First-principles data

Cu1 K2 (space group P6/mmm, No. 191) by PET-OMAD-S (machine-learned potential) => volume per atom 34.0 A^3/atom
C4 Nb2 Ta1 Ti1 (space group P2/m, No. 10) by PET-OMat-S (machine-learned potential) => modulus of rigidity (Hill average) 170.4 GPa, Hill-averaged Young's modulus 426.2 GPa, VRH Poisson's ratio 0.251, speed of sound (longitudinal, polycrystalline) 7.691 km/s, transverse sound velocity vt of the polycrystalline aggregate 4.436 km/s, Debye temperature from elastic constants 657.5 K
B2 C1 Pu1 (space group R-3m, No. 166), +1.5% biaxial strain in the (10-10) plane by DFT (PBEsol) => magnetic moment per atom 1.18 μ_B/atom
Mo3 Nb5 (space group P4/mmm, No. 123) by OFR2 (remark: doubtful: the k-mesh, or the interpolation on it, may be too coarse) => N(E) within ~0.2 eV of EF 0.814 states/eV per atom
Ca1 O4 V2 (space group Fd-3m, No. 227) by SCAN => maximum site-projected spin moment 1.850 μ_B; vs lab value: Ca1 O4 V2 (low-temperature monoclinic distorted CaFe2O4 type, P21/c): ordered moment = 1.3 μB (single crystal, for V, 4.2 K, zero-field 51V NMR)
TiNb2WCo2 (space group I4mm), +3% biaxial strain in the (001) plane by SevenNet-0 (machine-learned potential) => strain energy 10.64 meV per atom, direction-averaged in-plane stress σip (positive for tension) 3.905 GPa
Mg1 Se3 Sn2 (space group C2/c, No. 15) by hybrid DFT (HSE06) => calculated energy gap 0.46 eV
Al2 As1 In4 P3 Sb2 (space group R3, No. 146), -2.25% biaxial strain in the (10-10) plane by DFT (r2SCAN) => strain energy 10.47 meV per atom, direction-averaged in-plane stress σip (positive for tension) -2.733 GPa
CsCd4Bi3 (space group P4/mmm) by r2SCAN-L => volume per atom 34.4 A^3/atom
La2 Pb1 Ru2 Si1 (space group P4mm, No. 99) by PET-OMat-S (machine-learned potential) (remark: without LO-TO splitting) => maximum zone-center phonon frequency (no LO-TO splitting) 302 cm^-1
Co1 Fe1 Ta10 (space group I4/mmm, No. 139) by DFT (PBEsol) => magnetic moment per atom 0.00 μ_B/atom
Cd3GeTe4 (space group Pm-3m) by rMS-RPBEl => E_form -0.21 eV/atom
Au4Sn2BiSb (space group P2) by PET-MAD-S 1.6 (machine-learned potential) => transverse sound velocity vt of the polycrystalline aggregate 1.020 km/s, Debye temperature from elastic constants 120.0 K
Cu2 Fe1 Ni9 (space group P4/mmm, No. 123), -1.2% uniaxial strain along [001] by DFT (r2SCAN) => cell parameter a 3.529 Å, c lattice constant 10.35 Å, theoretical density 9.163 g cm⁻³, average nearest-neighbor distance ⟨dNN⟩ 2.463 Å, min. Fe–1NN distance 2.462 Å, d_max from Fe to its first coordination shell 2.495 Å
Ge2 Ni1 Pd1 Pt2 (space group P3m1, No. 156), +3% uniaxial strain along [1-100] by DFT (r2SCAN) => N(E) within ~0.2 eV of EF 0.377 states/eV per atom, strain energy 5.129 meV per atom, axial stress under uniaxial loading (tensile positive) 3.747 GPa
Al4 Zr3 (space group Immm, No. 71) by PET-OMat-S (machine-learned potential) => lowest ω_opt(Γ) (< 0 if imaginary) 93.45 cm^-1
ZnB2O4 (zinc metaborate) (space group I4/m, No. 87) by MACE-MPA-0 (machine-learned potential) => elastic tensor component C44 10.71 GPa, VRH Poisson's ratio 0.168, speed of sound (longitudinal, polycrystalline) 5.101 km/s, transverse sound velocity vt of the polycrystalline aggregate 3.223 km/s, Debye temperature from elastic constants 482.3 K
Zn6S2SeTe3 (space group P3m1) by PET-OMat-S (machine-learned potential) => elastic tensor component C44 20.32 GPa, VRH Poisson's ratio 0.294, speed of sound (longitudinal, polycrystalline) 4.027 km/s, transverse sound velocity vt of the polycrystalline aggregate 2.174 km/s, Debye temperature from elastic constants 245.8 K
Si1 W1 (space group P4/nmm, No. 129) by DFT (PBEsol) => E_form -0.33 eV/atom
Ag3 P1 Se4 (space group P-43m, No. 215) by DFT (r2SCAN) => VRH Poisson's ratio 0.405, speed of sound (longitudinal, polycrystalline) 3.427 km/s, transverse sound velocity vt of the polycrystalline aggregate 1.373 km/s, Debye temperature from elastic constants 157.8 K
Cs2RhF6 (space group P-3m1) by DFT (PBEsol) => modulus of rigidity (Hill average) 9.51 GPa, Hill-averaged Young's modulus 24.86 GPa, elastic tensor component C11 43.19 GPa, elastic tensor component C12 19.18 GPa, elastic tensor component C13 12.89 GPa, elastic tensor component C33 25.84 GPa
Ba1 Nb1 O6 Sr2 (space group C2/m, No. 12) by DFT (PBEsol) => N(E) within ~0.2 eV of EF 0.966 states/eV per atom
Cd1 Mn1 Te2 (space group Cm, No. 8), -2% biaxial strain in the (001) plane by DFT (LDA) => magnetic moment per atom 0.00 μ_B/atom
KCoF3 (potassium trifluorocobaltate(II)) (space group P4/mmm, No. 123), -0.75% uniaxial strain along [001] by hybrid DFT (HSE06) => magnetic moment per atom 0.00 μ_B/atom
Cr1 In1 Pt2 (space group P4/mmm, No. 123) by hybrid DFT (HSE06) => magnetic moment per atom 0.00 μ_B/atom
Ir1 Ni1 Pt2 Si4 (space group Pm, No. 6) by BLYP => volume per atom 15.4 A^3/atom
Ag1 Pt1 (space group R-3m, No. 166), +1% biaxial strain in the (0001) plane, other dimensions held by DFT (LDA) => N(E) within ~0.2 eV of EF 0.771 states/eV per atom, ⟨vF⟩ 4.759 10⁵ m/s
Cd1 Ge1 Se4 Zn1 (space group I-4, No. 82) by r2SCAN0 => calculated lowest direct bandgap 2.734 eV
Heusler TaCo2Al, -1% biaxial strain in the (001) plane by MVS => N(E) within ~0.2 eV of EF 0.206 states/eV per atom, ⟨vF⟩ 4.472 10⁵ m/s, spin polarization near the Fermi level 99.22 %, maximum site-projected spin moment 1.174 μ_B; vs lab value: unstrained TaCo2Al (Fm-3m): ordered moment = 0.75 μB (for Co)
YPd2Al3 (space group P6/mmm) by hybrid DFT (HSE06) => E_form -1.00 eV/atom
Ga2Al2PSb3 (space group P1), P1 order with 42% unlike pairs by DFT (r2SCAN) => hole effective mass (harmonic mean over directions) 0.172 m0, total energy with respect to the C2-ordered phase 10.01 meV per atom
Ta3Nb5N8 (space group P-6m2), P-6m2 order with 19% unlike pairs by MACE-MPA-0 (machine-learned potential) => modulus of rigidity (Hill average) 174.4 GPa, Hill-averaged Young's modulus 457.5 GPa, total energy with respect to the P3m1-ordered phase 1.479 meV per atom, VRH Poisson's ratio 0.312, speed of sound (longitudinal, polycrystalline) 7.736 km/s, transverse sound velocity vt of the polycrystalline aggregate 4.047 km/s